Calculated properties

Compound, Symmetry, Method, Result, measured
orthorhombic ordered Rb₀.₅Li₀.₅CuI₂, I222, DD-r²SCANH with spin-orbit coupling, calculated energy gap 4.7 eV, -
orthorhombic LaGaO₃ (lanthanum gallate), Imma, r2SCAN, density 7.23 g/cm3; ΔE vs. competing phases -15 meV per atom; energy of cohesion 6.02 eV atom⁻¹, "LaGaO3 (perovskite, Pnma): density 7.208 g/cm³ (from unit-cell volume)"
hexagonal KInCl₃F, P6̄c2, HSE06, calculated lowest direct bandgap 5.40 eV, -
rhombohedral ordered Hg₀.₅Cd₀.₅O, R3̄m, r²SCAN+rVV10, density 8.88 g/cm3; ΔE vs. competing phases 9 meV per atom; energy of cohesion 2.83 eV atom⁻¹, -
monoclinic TaSbO₄, C2/c, r2SCAN, volume per atom 14 A^3/atom, TaSbO4 (Pnna): volume 13.37 Å³/atom (diffraction)
orthorhombic BaHgS₂, Cmc2₁, HSE06, calculated lowest direct bandgap 1.99 eV, -
rhombohedral Bi₄Ni₃Se₃, R3̄m, r2SCAN, density 8.78 g/cm3; ΔE vs. competing phases 152 meV per atom; energy of cohesion 3.15 eV atom⁻¹; electronic DOS g(E_F) 0.31 per eV per atom, -
tetragonal Li₂SrNb₂O₇, I4/mmm, "an optimally tuned hybrid (PBE-based, with a spin-orbit correction)", min. direct gap minus E_g (optimally tuned hybrid DFT) 0.46 eV, -
KLiS, P4/nmm, r²SCAN's bands fitted to HSE06's (with spin-orbit coupling), HSE06+SOC band gap of the bands used 4.12 eV, -
LuAu2Si2, I4/mmm, "PBEsol, Reuss's bound at 300 K", PBEsol Reuss bulk modulus K_R at 300 K 121 GPa, -
tetragonal SrPd₂P₄, I4/mmm, r2SCAN, calculated energy gap 0.0 eV, -
monoclinic CsTaB₂O₆, Cm, r2SCAN, net magnetization 0.0 μB/atom, -
tetragonal Li₂Hg₂S₃, I4̄m2, HSE06, calculated lowest direct bandgap 1.52 eV; density 5.67 g/cm3; ΔE vs. competing phases 50 meV per atom, -
Zn2Sn4As5, P-3m1, r²SCAN+rVV10, largest principal value of the plasma frequency tensor 5.53 eV; difference between the maximum and minimum plasma frequencies 1.31 eV, -
trigonal SrLa₄Ti₄O₁₅, P3̄c1, r2SCAN, modulus of elasticity in shear 84 GPa; E 216 GPa, -
trigonal PdTe₂ (palladium ditelluride), P3̄m1, r²SCAN+rVV10, volume per atom 24 A^3/atom, "volume 23.90 Å³/atom (113 K, diffraction)"